Computed values

Task: estimate the DFT (PBEsol) result for ordered In$_{0.5}$Ga$_{0.5}$N [P3m1] (under +1% of biaxial strain in the (0001) plane (on the ordered crystal's own axes)) (remark: doubtful).
Answer: calculated maximum gap around the Fermi energy 0.309 eV
Measurements on In0.5Ga0.5N (alloy, wurtzite, P63mc) find a band gap of 1.75 eV (film, 295 K, optical absorption).

Q: What does DFT (r2SCAN) give for $\mathrm{C_{P}}$ (site 3 of 6) in Ga$_5$BP$_6$ [P3m1] (1 in 18)?
A: The calculated maximum gap around the Fermi energy is 0.748 eV and the calculated gap between the highest occupied and lowest unoccupied levels is 0.000 eV.

Q: What does hybrid DFT (HSE06) give for Ag3Cu5O4 [P2/m]?
A: The calculated maximum gap around the Fermi energy is 1.651 eV and the calculated gap between the highest occupied and lowest unoccupied levels is 1.651 eV.

Q: What does PBE0 give for $\mathrm{O_{F}}$ in CrF$_2$ [P2$_1$/c] (under -1.2% of biaxial strain in the (100) plane, 4.17% O)?
A: The calculated maximum gap around the Fermi energy is 2.662 eV, the calculated gap between the highest occupied and lowest unoccupied levels is 2.662 eV, the M$_{tot}$ per cell is 47 Bohr magnetons and the largest atomic spin magnetic moment is 3.108 Bohr magnetons.

Task: estimate the DFT-LDA result for ordered Ga$_{0.5}$Al$_{0.5}$N [Cm].
Answer: calculated maximum gap around the Fermi energy 2.952 eV and calculated gap between the highest occupied and lowest unoccupied levels 2.952 eV

Task: estimate the PBEsol0 result for ordered PbSe$_{0.2}$Te$_{0.8}$ [I4/mmm].
Answer: calculated maximum gap around the Fermi energy 1.374 eV and calculated gap between the highest occupied and lowest unoccupied levels 1.374 eV

Task: estimate the HSE06@PBE result for diamond (C).
Answer: calculated maximum gap around the Fermi energy 5.242 eV and calculated gap between the highest occupied and lowest unoccupied levels 5.242 eV
Experiment gives it a band gap of 5.4 eV (diamond, 298 K).

Q: What does HSEsol give for Hf substituting for Ta in Ta2O5 [Pmmn] (25% Hf)?
A: The calculated maximum gap around the Fermi energy is 2.089 eV, the calculated gap between the highest occupied and lowest unoccupied levels is 0.000 eV and the largest atomic spin magnetic moment is 0.345 Bohr magnetons.
In experiments on undoped Ta2O5 (phase not stated), the band gap is 3.9 eV.